At the HSE06 hybrid DFT level, the (11-20) facet of InGa₂BAs₄ (R3m, No. 160) (thickness t = 7.8 Å) shows a theoretical minimum direct band gap of 1.614 eV. According to PET-OMat-S (machine-learned potential), AuCu₃Sn₂Bi₂ (P3m1, No. 156) has a modulus of rigidity (Hill average) of 19.41 GPa, a VRH Young's modulus of 53.16 GPa, an elastic stiffness constant C11 of 88.04 GPa, an elastic stiffness constant C12 of 62.85 GPa, an elastic stiffness constant C13 of 50.94 GPa and an elastic stiffness constant C33 of 104.1 GPa. According to MS-B86bl, YCuSi (Pmmm, No. 47) has an electronic density of states near the Fermi level (within about 0.4 eV) of 0.453 states/eV per atom. At the r2SCAN+SOC level, As on the Si site (AsSi) (site 2 of 2) in ordered Pt₂Ge₀.₂Si₀.₈ (P-1, No. 2) (1 in every 8 substituted) (remark: doubtful: it includes the strain energy of another functional's geometry) shows an energy of substitution of 1.74 eV. According to DFT (PBEsol), FeIr₂ (P2₁/m, No. 11) has an electronic density of states near the Fermi level (within about 0.4 eV) of 1.080 states/eV per atom and a largest local magnetic moment (spin contribution) of 2.242 μ_B. At the r2SCAN meta-GGA level, ThSi2 (P6/mmm) shows a volume per atom of 20.4 Å^3/atom. In the lab, ThSi2 (P6/mmm) shows a volume of 20.38 Å³/atom (diffraction). According to HSE06 hybrid DFT, the (11-20) facet of MgPbS₂ (R-3m, No. 166) (thickness t = 3.9 Å) has an ionization potential (IP) of 5.89 eV. According to TASK, the (11-20) facet of Li₆NCl₃ (P-3m1, No. 164) (thickness t = 3.6 Å) has an electron affinity (EA) of 0.32 eV. According to PET-OMat-S (machine-learned potential), Sn substituting for Mo in MoN (P3m1) (1 in 18) has an energy of substitution of 3.66 eV. At the r2SCAN meta-GGA level, Al on the Si site (AlSi) in Y₅Si₃ (P6₃/mcm, No. 193) (1 in every 12 substituted) shows an electronic density of states near the Fermi level (within about 0.4 eV) of 0.581 states/eV per atom. According to r2SCAN+SOC, the (11-20) surface of MgZnIn (P-6m2) (11.6 Å film) has a work function Φ of 4.17 eV. According to DFT (PBEsol), As substituting for Ni in L10 NiPt (P4/mmm) (12.5% As) has a length of lattice vector a of 2.720 angstrom, a unit-cell parameter c of 3.538 angstrom, an average of the 12 shortest interatomic distances from the doping site of 2.674 angstrom and a change in cell volume per atom of 1.895 %.